Computed values

* tetragonal ZrGeO4 [No. 119], (100) slab, 5.8 Å film: HSEsol conduction band minimum below the vacuum level 3.52 eV
* RbO [Immm], (100) surface, 8.3 Å film: WC (remark: doubtful: it includes the strain energy of another functional's geometry) surface energy γ 0.39 J m⁻²
* B2 HfRu: PET-OMAD-S (machine-learned potential) volume 16.5 Å^3/atom; vs observed: volume = 16.77 Å³/atom (diffraction)
* BaH2 [Pnma], (100) surface, 9.9 Å film: vdW-DF-cx theoretical direct gap Eg,dir 3.250 eV
* trigonal MoVS3Se [No. 156], Nb dopant on a vanadium site (Nb_V), 1 in 4: PBE+D3(BJ) a 3.196 Å, unit-cell parameter c 12.09 Å, ⟨dNN⟩ (dopant site, 6-fold coordination) 2.482 Å, relative change in volume per atom 1.584 %
* monoclinic ZrTiSi4 [No. 13], (001) slab, 8.5 Å film: r²SCAN theoretical E_gap 0.00 eV
* Li2NbSbO6 [R-3], neutral Sb vacancy, 40-atom cell, from the pure elements: MACE-MPA-0 (machine-learned potential) (remark: doubtful: the cells may differ in a second way, such as a distortion that only some of them made, so their differences needn't come from the stated change) defect formation energy 11.12 eV
* rock-salt CdO, (001) slab, 7.2 Å film: optB86b-vdW (remark: doubtful: it includes the strain energy of another functional's geometry) surface energy γ 0.88 J m⁻²; vs observed: CdO (Fm-3m): mean surface energy = 0.5 J/m² (rough surface enthalpy from heat of dissolution of powder, heat of solution calorimetry)